DFT results

DFT-LDA gives titanium monosilicide (TiSi) (Cmmm) (remark: without LO-TO splitting) a top optical phonon of 375 cm⁻¹. MACE-MPA-0 (machine-learned potential) predicts that Mg4SeTe3 (P-4m2) (remark: without LO-TO splitting) has a top optical phonon of 274 cm⁻¹. When Si (Fd-3m) is measured, the highest zone-centre phonon is 520 cm⁻¹ (diamond cubic, single crystal, micro-Raman). DFT (r2SCAN) gives diamond cubic Si (Fd-3m) (remark: without LO-TO splitting) a top optical phonon of 519 cm⁻¹. Stillinger-Weber (force field) predicts that a 2D form of W₂SeTe₃ (+0.75% in-plane uniaxial strain perpendicular to the shortest lattice vector) (remark: without LO-TO splitting) has a top optical phonon of 322 cm⁻¹.